When C11H7AuIN (P-1) at ambient pressure is measured, the volume is 13.35 Å³/atom (296 K, diffraction). C₁₁H₇AuIN in #2 (at a pressure of 4 GPa) was studied in r2SCAN+D3(BJ), where its volume equals 10.5 Å³/atom.

Within PBEsol, InWN3 in Pmc21 (+2% biaxial strain in the (001) plane) is found to have a volume of 12.6 Å³/atom.

In the lab, Cs3GaF6 (Fm-3m) shows a volume of 21.08 Å³/atom (diffraction). cesium gallium fluoride (Cs₃GaF₆) in #139 was studied in SevenNet-l3i5+D3(BJ) (machine-learned potential), where its volume equals 21.7 Å³/atom.

Within SOGGA, MgCu₇S₅Se₃ in #156 (biaxially strained by +1% in the (0001) plane) is found to have a volume of 18.4 Å³/atom.

Ta₈Ru₃Zn intermetallic in #123 was studied in MACE-MPA-0 (machine-learned potential), where its volume equals 16.7 Å³/atom.

In the lab, unstrained TlCl (Pm-3m) shows a volume of 29.68 Å³/atom (diffraction). Within AM05, B1 TlCl (biaxially strained by -2% in the (110) plane) is found to have a volume of 32.6 Å³/atom.

Within PET-OMAD-S (machine-learned potential), silver cadmium aluminum selenide (AgCd₂AlSe₄) in #8 is found to have a volume of 26.1 Å³/atom.

hafnium telluride (HfTe) in #187 was studied in OFR2, where its volume equals 22.9 Å³/atom.

Within r2SCAN, cadmium sulfide (Cd₄S₃) in #166 is found to have a volume of 21.4 Å³/atom.

Within PBEsol+U, GdAuOSe in P4/nmm is found to have a volume of 18.0 Å³/atom.

CoPt₃GeSi₃ in #6 (biaxially strained by -2.4% in the (010) plane) was studied in MACE-MPA-0 (machine-learned potential), where its volume equals 14.5 Å³/atom.

CaGa₂Bi₂ intermetallic in #194 was studied in PBEsol, where its volume equals 29.5 Å³/atom.

Within PBEsol, Au₆In₂Ag intermetallic in #12 is found to have a volume of 18.0 Å³/atom.

Ge₄Si₅C₃ in #156 was studied in MACE-MPA-0 (machine-learned potential), where its volume equals 15.9 Å³/atom.

ruthenium telluride (Ru₂Te) in #194 was studied in HSE06, where its volume equals 17.2 Å³/atom.

Within PET-OMat-S (machine-learned potential), magnesium cadmium mercury telluride (MgCd₂HgTe₄) in #156 is found to have a volume of 36.0 Å³/atom.

tungsten thallium chloride (WTlCl₆) in #216 was studied in LDA, where its volume equals 25.4 Å³/atom.

In experiments on Rb (Im-3m), the volume is 88.70 Å³/atom (90 K, diffraction). Rb in Im-3m was studied in r2SCAN+rVV10, where its volume equals 91.5 Å³/atom.

Pt5CuP in P4/mmm (-2.4% uniaxial strain along [100]) was studied in BEEF-vdW, where its volume equals 15.4 Å³/atom.

Cu₂TeSe₆ in #162 was studied in r2SCAN, where its volume equals 20.8 Å³/atom.

TiNb₂WCo₂ intermetallic in #107 (biaxially strained by -1.5% in the (001) plane) was studied in HSE06, where its volume equals 14.3 Å³/atom.

tungsten tantalum silicide (W₃TaSi₈) in #65 was studied in r2SCAN, where its volume equals 13.7 Å³/atom.

Within MACE-MPA-0 (machine-learned potential), Co₂NiAg₃ intermetallic in #156 is found to have a volume of 14.7 Å³/atom.

CaZrSeO6 in P312 (-0.8% biaxial strain in the (11-20) plane) was studied in r2SCAN, where its volume equals 12.8 Å³/atom.

potassium copper bromide (K₄CuBr₅) in #160 was studied in r2SCAN, where its volume equals 41.8 Å³/atom.

Within SevenNet-l3i5 (machine-learned potential), MgTiNi₄ intermetallic in #216 is found to have a volume of 12.6 Å³/atom.

Within r2SCAN, Fe3Ir3Co8 in Cmmm (+3% uniaxial strain along [010]) is found to have a volume of 12.1 Å³/atom.

Within PBEsol, calcium iron boride (CaFe₂B₂) in #139 (at a pressure of 2 GPa) is found to have a volume of 12.4 Å³/atom.

ordered GaSe₀.₂₅S₀.₇₅ in #12 (C2/m ordering, 44% unlike pairs) was studied in MACE-MPA-0+D3(BJ) (machine-learned potential), where its volume equals 22.8 Å³/atom.

Zr3W in Immm was studied in PET-OMat-S (machine-learned potential), where its volume equals 21.1 Å³/atom.

InAl₅As₄P₂ in #156 (at a pressure of 4 GPa) was studied in HSE06, where its volume equals 21.8 Å³/atom.

ScSbGa₂O₆ in #146 was studied in MACE-MPA-0 (machine-learned potential), where its volume equals 11.7 Å³/atom.